DFT results

| compound | space group | case | method | remark | result | measured |
|---|---|---|---|---|---|---|
| In3Se4 | R-3m | Co substituting for In (3-fold site), 1 in 12 | r2SCAN+rVV10 | - | electronic density of states near the Fermi level (within about 0.4 eV) 0.176 states/eV per atom; spin polarization near the Fermi level -15.38 %; net spin magnetic moment per cell 2.698 Bohr magnetons; largest local magnetic moment (spin contribution) 2.413 Bohr magnetons | - |
| monoclinic Ge₅Si₂C | #8 | neutral Li interstitial, 32-atom simulation cell | GAM | - | electronic density of states near the Fermi level (within about 0.4 eV) 0.098 states/eV per atom | - |
| Pd | Fm-3m | Ge substituting for Pd, 1 in 27 | r2SCAN-L | - | electronic density of states near the Fermi level (within about 0.4 eV) 1.526 states/eV per atom | - |
| rhombohedral Sc₂SbBi | #166 | neutral Bi on the Sb site, 28-atom simulation cell | WC | - | electronic density of states near the Fermi level (within about 0.4 eV) 0.224 states/eV per atom | - |
| orthorhombic Cr₃Pt₃Au₂ | #65 | - | PBEsol+SOC | not the ground state | electronic density of states near the Fermi level (within about 0.4 eV) 1.032 states/eV per atom; largest local magnetic moment (spin contribution) 3.217 Bohr magnetons; maximum magnitude of the site-projected orbital moment 0.096 Bohr magnetons | - |
| triclinic SrAu₃Si₂ | #2 | Ga replacing Si (6-fold site), 1 out of 8 | r2SCAN+SOC | - | electronic density of states near the Fermi level (within about 0.4 eV) 0.346 states/eV per atom | - |
| orthorhombic PdAg₃ | #59 | neutral vacant Ag site (site 1 of 2), 32-atom simulation cell | HSE06 hybrid DFT | - | electronic density of states near the Fermi level (within about 0.4 eV) 0.210 states/eV per atom | - |
| B2 NiAl | Pm-3m | Mg substituting for Ni, 1 in 16 | r2SCAN meta-GGA | - | electronic density of states near the Fermi level (within about 0.4 eV) 0.401 states/eV per atom | - |
| orthorhombic iron monoboride | #63 | - | mBEEF | - | electronic density of states near the Fermi level (within about 0.4 eV) 0.483 states/eV per atom; spin polarization near the Fermi level -47.28 %; largest local magnetic moment (spin contribution) 1.967 Bohr magnetons | FeB (Pnma): ordered moment = 1.1 μB (for Fe, 4 K, magnetisation) |
| PtVMoSe6 | - | neutral Se vacancy (next to 2 Mo and 1 Pt) in a sheet, 27-atom cell | r2SCAN meta-GGA | - | electronic density of states near the Fermi level (within about 0.4 eV) 0.420 states/eV per atom | - |
| PtNi3GeSi3 | R3 | - | AM05 | - | electronic density of states near the Fermi level (within about 0.4 eV) 0.402 states/eV per atom | - |
| SrRu4Sb12 | Im-3 | As substituting for Sb, 1 in 24 | DFT (PBEsol) | - | electronic density of states near the Fermi level (within about 0.4 eV) 0.624 states/eV per atom | - |